According to GFN1-xTB (tight binding), NbWSe5 in P21/m has a V/N of 18.4 Å^3/atom.
According to hybrid DFT (HSE06), strontium zinc oxide (SrZnO₂) in #166 has a theoretical electronic band gap of 3.80 eV. In the lab, SrZnO2 (Pnma) shows a band gap of 3.95 eV (nanostructure, optical absorption edge).
At the DFT-PBEsol level, SnPtS4 in I41md (remark: without LO-TO splitting) shows a top zone-centre optical mode of 403 1/cm.
At the PET-OMAD-S (machine-learned potential) level, La₃Pd₄Si₄ in #71 shows a ΔEf of -0.99 eV atom⁻¹.
According to MACE-MPA-0 (machine-learned potential), CrFe₅Al₄ in #123 (+2.25% strain along [001], no Poisson relaxation) has an E(ε) − E(0) of 3.327 meV/atom and an axial stress under uniaxial loading (tensile positive) of 3.804 GPa.
According to optB86b-vdW, Ti₂V₂C₃ in #160 (external pressure of 3 GPa) has a DOS within ~0.2 eV of EF of 0.494 states/eV per atom.
At the SevenNet-0 (machine-learned potential) level, Ti₅C₂N₃ in #71 (+3% isotropic strain within the (001) plane) shows an E(ε) − E(0) of 27.51 meV/atom and an average of the two in-plane principal stresses (tension taken as positive) of 14.34 GPa.
At the rev-vdW-DF2 level, Pt₇Ni₅ in #25 (+2% isotropic strain within the (010) plane) shows a DOS within ~0.4 eV of EF of 1.479 states/eV per atom, a spin polarisation in the vicinity of the Fermi level of -38.38 % and a largest local spin magnetic moment μ_spin of 0.764 Bohr magnetons.
According to MACE-MPA-0 (machine-learned potential), Bi₆O₈Te in #148 (remark: without LO-TO splitting) has a top zone-centre optical mode of 513 1/cm.
According to evGW0@r2SCAN, LaScAl₂O₆ in #164 has a theoretical lowest direct bandgap of 5.955 eV and a median energy of optical transitions of 12.32 eV.
At the PET-OMat-S (machine-learned potential) level, ordered PbS₀.₅Te₀.₅ in #8 shows a ΔEf of -0.46 eV atom⁻¹.
According to DFT (LDA), Y₃NbO₇ in #62 (remark: doubtful: it includes the strain energy of another functional's geometry) has a ΔEf of -3.70 eV atom⁻¹.